MACE-MPA-0 (machine-learned potential) predicts that S6Se2Sn3Ti in #8 has a shear modulus (Hill average) of 20.94 GPa and a Young's modulus (Hill average) of 52.79 GPa.
DFT-PBEsol predicts that B2BaIr2 in #139 has a density of states within about 0.2 eV of the Fermi level of 0.256 states/eV per atom.
DFT-r2SCAN gives Ag5In3O4 in #12 (under 6 GPa) a volume of 17.4 Å³/atom.
HSE03 gives a sheet of MoS6W2 (+1.2% uniaxial strain along the shortest lattice vector) an electron affinity of 3.88 eV.
DFT-r2SCAN gives Mo2Si10W3 in #69 a density of states within about 0.4 eV of the Fermi level of 0.095 states/eV per atom.
rigid-ion Morse (force field) gives BaO6SrTiZr in #84 (remark: doubtful) a volume of 13.4 Å³/atom.
PET-OMat-S (machine-learned potential) gives Mn2SSe in P-6m2 a volume of 16.4 Å³/atom.
GFN1-xTB (tight binding) gives CGeSi2 in #160 ((0001) biaxial strain, ε = -0.8%) a volume of 16.4 Å³/atom.
WC predicts that NiAs-type chromium antimonide has a theoretical band gap of 0.00 eV. Experiment gives CrSb (P63/mmc) a band gap of 0 eV (a metal, no gap).
DFT-PBEsol gives trigonal tellurium in #152 (remark: doubtful) an elastic constant C44 of 46.76 GPa, a Poisson's ratio (Hill average) of 0.232, a longitudinal speed of sound in a polycrystal of 3.214 km/s, a transverse speed of sound in a polycrystal of 1.898 km/s and an elastic Debye temperature of 197.7 K. In experiments on Te (P3121), the C44 is 31.4 GPa (trigonal, single crystal), the Poisson's ratio is 0.33 (hexagonal), the longitudinal speed of sound is 2610 m/s, the transverse speed of sound is 1.41 km/s (polycrystal, 98% dense, ultrasonic pulse-echo) and the Debye temperature is 153 K (trigonal).
DFT-PBE predicts that LiSbZr2O6 in P4/mmm has an electron effective mass of 0.45 m_e.
PBE+D3(BJ) gives Mo3S8W in #25 ((010)-plane biaxial strain: +2%, cell clamped out of plane) a hole mass (harmonic mean over directions) of 0.632 m_e, an energy relative to the unstrained cell of 11.98 meV/atom and a mean in-plane stress, positive in tension of 5.471 GPa.